DFT results

Compound & Symmetry & System & lab value & Functional & Remark & Result \\
\hline
ordered Ca$_{0.5}$Sr$_{0.5}$SnO$_3$ & P4/mmm & 1.5 GPa & - & DFT-PBEsol & doubtful & hole mass (harmonic mean over directions) 0.995 m_e \\
SiO$_2$ & C2/c & under uniaxial strain of -2.25% in the [100] direction & unstrained SiO2 (P42/mnm): optical gap = 8.75 eV (single crystal, 290 K, optical absorption threshold) & GLLB-SC & - & theoretical smallest direct gap 10.15 eV \\
Co$_3$NiSi$_8$ & Cmmm & +4.5% axial strain along [100] at fixed cross-section & - & DFT-PBE & - & density of states within about 0.4 eV of the Fermi level 0.305 states/eV per atom; energy relative to the unstrained cell 21.46 meV/atom; uniaxial stress, positive in tension 11.31 GPa \\
PbSiS3 & R3c & +1% uniaxial strain along [0001] & - & hybrid DFT (HSE06) & - & theoretical smallest direct gap 2.139 eV \\